Computed values

With DFT (PBEsol), we obtain for SbGaNP (Pm, #6) a volume per atom of 18.5 Å³/atom.

Calculations on Sr2TiSnO6 (I4/m) with MACE-MPA-0 (machine-learned potential) yield a volume per atom of 12.9 Å³/atom.

Calculations on W2Ta3 (Fmmm) with DFT (PBEsol) yield a volume per atom of 16.8 Å³/atom.

With PET-OMAD-S (machine-learned potential), we obtain for SiO2 (I-4, #82) (+1.5% biaxial strain in the (110) plane) a volume per atom of 16.7 Å³/atom. As measured, unstrained SiO2 (P3221) has a volume of 12.55 Å³/atom (diffraction).

Calculations on SrMgCl4 (P4/mmm) with DFT (PBE) yield a volume per atom of 25.3 Å³/atom.

With DFT (PBEsol), we obtain for NaCdSb (P4/nmm, #129) a volume per atom of 26.8 Å³/atom.

Calculations on AuCu7O4 (P2/m, #10) with DFT (PBEsol) yield a volume per atom of 13.2 Å³/atom.

Calculations on Ag (Fm-3m, #225) (+1.2% uniaxial strain along [110]) with EAM (force field) yield a volume per atom of 17.2 Å³/atom. In the lab, unstrained Ag (Fm-3m) shows a volume of 17.05 Å³/atom (293 K, diffraction).

With PET-OMat-S (machine-learned potential), we obtain for Sb2PCl (P3m1, #156) (at 3 GPa) a volume per atom of 24.6 Å³/atom.

Calculations on ZrGeO4 (Cmmm) (at 6 GPa) with PW91 yield a volume per atom of 11.1 Å³/atom. In experiments on ZrGeO4 (I41/a) at ambient pressure, the volume is 10.41 Å³/atom (diffraction).

Calculations on Cu (Fm-3m) with PBE+D3(BJ) yield a volume per atom of 11.3 Å³/atom. Experimentally, it has a volume of 11.81 Å³/atom (diffraction).

With GFN1-xTB (tight binding), we obtain for WMoS2Se2 (Cm, #8) a volume per atom of 18.1 Å³/atom.

Calculations on HgZnS2 (P3m1) with SevenNet-l3i5 (machine-learned potential) yield a volume per atom of 23.5 Å³/atom.

With PBE+D3(BJ), we obtain for SnSSe (P21/m) (+0.8% biaxial strain in the (100) plane) a volume per atom of 24.2 Å³/atom.

With MACE-MPA-0 (machine-learned potential), we obtain for SrAl2SnO6 (R32, #155) a volume per atom of 10.9 Å³/atom.

With PET-OMAD-S (machine-learned potential), we obtain for ScHfMo2Ga2 (Amm2) (+3% uniaxial strain along [010]) a volume per atom of 17.3 Å³/atom.